DFT results

According to HSE06@PBE, orthorhombic Si2GeO6 [C222] (+1.2% biaxial strain in the (100) plane) has a calculated band gap of 6.23 eV.
At the DFT-PBE level, tetragonal ScNbO4 (scandium niobate) [P-4m2] shows a calculated band gap of 1.92 eV. In the lab, ScNbO4 (P2/c) shows an optical gap of 4.8 eV (from a fit with excitons, not a Tauc plot, at room temperature, by diffuse reflectance, on a powder).